{"compound": "Bi2Te3-type In2Te3", "space_group": "R-3m", "system": "uniaxially strained by +4.5% along [11-20], zero transverse strain", "method": "LDA", "remark": "doubtful: the result may owe much to the strain of another method's geometry", "electronic DOS in a window of about ±0.2 eV centered on the Fermi energy [states/eV per atom]": 0.338}
{"compound": "Cs2CdBr", "space_group": "Cmcm", "method": "AM05", "electronic DOS in a window of about ±0.4 eV centered on the Fermi energy [states/eV per atom]": 0.410}
{"compound": "Rb2KIrBr6", "space_group": "Fm-3m", "method": "AM05", "hole conductivity effective mass (directional harmonic mean) [mₑ]": 2.434, "C11 [GPa]": 35.10, "C12 [GPa]": 4.88, "C44 [GPa]": -1.53, "highest Gamma-point phonon wavenumber of the calculated cell [cm-1]": 226.2}
{"compound": "tetragonal SiS2", "space_group": "I-42d", "system": "under biaxial strain of +1.6% in the (001) plane, other dimensions fixed", "method": "r2SCAN", "calculated direct band gap [eV]": 3.777}
{"compound": "InAlO3", "space_group": "R3m", "system": "under biaxial strain of -3.6% in the (11-20) plane, other dimensions fixed", "method": "PBEsol", "energy relative to the unstrained structure [meV atom⁻¹]": 44.03, "mean biaxial stress (tension positive) [GPa]": -18.73}
{"compound": "CrB-type NiB", "observed": "volume = 8.02 Å³/atom (diffraction)", "method": "TM", "average volume per atom [Å³ per atom]": 7.8}
{"compound": "MoRu5Al4", "space_group": "P4/mmm", "method": "PET-MAD-S 1.6 (machine-learned potential)", "C44 [GPa]": 114.9, "Poisson's ratio (Hill)": 0.281, "longitudinal wave velocity of the polycrystalline aggregate [km/s]": 6.287, "vt (polycrystal) [km/s]": 3.472, "Debye temperature derived from elastic moduli [K]": 482.8}
{"compound": "MgHg2ZnTe2S2", "space_group": "Fmm2", "method": "LDA", "MgHg2ZnS4–MgHg2ZnTe4 mixing energy (I-42m endmembers as reference) [meV atom⁻¹]": 42.73}
{"compound": "Na2PH", "space_group": "I4mm", "method": "LDA", "formation energy [eV/atom]": -0.37}
{"compound": "Au2AgCuIn2", "space_group": "C2", "method": "HSE06", "formation energy [eV/atom]": -0.11}
{"compound": "CsRbK2I4", "space_group": "P2/m", "method": "r2SCAN", "electron effective mass [mₑ]": 0.35}
{"compound": "CuInGeS4", "space_group": "I-4", "method": "optB88-vdW", "formation energy [eV/atom]": -0.60}
{"compound": "TaSi5C6", "space_group": "P3m1", "method": "PBEsol", "remark": "without LO-TO splitting", "maximum zone-center phonon frequency (no LO-TO splitting) [cm-1]": 879}
{"compound": "ordered W0.75Mo0.25", "space_group": "Fm-3m", "method": "r2SCAN", "average volume per atom [Å³ per atom]": 15.8}
{"compound": "Ba2ZnSi", "space_group": "R3m", "method": "PET-OMAD-S (machine-learned potential)", "average volume per atom [Å³ per atom]": 35.8}
{"compound": "Ti3MgC", "space_group": "Pm-3m", "method": "GAM", "lowest zone-center optical phonon frequency (negative if imaginary) [cm-1]": 153.1}
{"compound": "SnPb4SeTe4", "space_group": "C2/m", "system": "uniaxially strained by +2% along [001]", "method": "MACE-MPA-0 (machine-learned potential)", "energy relative to the unstrained structure [meV atom⁻¹]": 1.481, "uniaxial stress σ (positive in tension) [GPa]": 0.720}
{"compound": "Sn2TaNbO7", "space_group": "Cm", "system": "uniaxially strained by +1% along [001]", "method": "PBEsol", "average volume per atom [Å³ per atom]": 13.9}
{"compound": "TaGeSb", "space_group": "P4/nmm", "method": "r2SCAN+rVV10", "formation energy [eV/atom]": -0.23}
{"compound": "Nb2SnS2Se4", "space_group": "P3m1", "method": "rVV10", "formation energy [eV/atom]": -0.67}
{"compound": "CaAu2AlS4", "space_group": "I-42m", "method": "PBEsol+D3(BJ)+SOC", "electronic DOS in a window of about ±0.2 eV centered on the Fermi energy [states/eV per atom]": 0.275}
{"compound": "ferroelectric orthorhombic HfO2", "observed": "HfO2 (P21/c): band gap = 5.9 eV", "method": "revPBE0", "calculated bandgap energy [eV]": 6.82}
{"compound": "cubic antiperovskite Mg3NSb", "observed": "Mg3NSb (Pm-3m): smallest direct gap = 1.3 eV (film, 295 K, optical absorption onset)", "method": "DD-r2SCANH", "calculated direct band gap [eV]": 1.647}
{"compound": "HfAg5", "space_group": "P4/mmm", "method": "r2SCAN+SOC", "average volume per atom [Å³ per atom]": 17.9}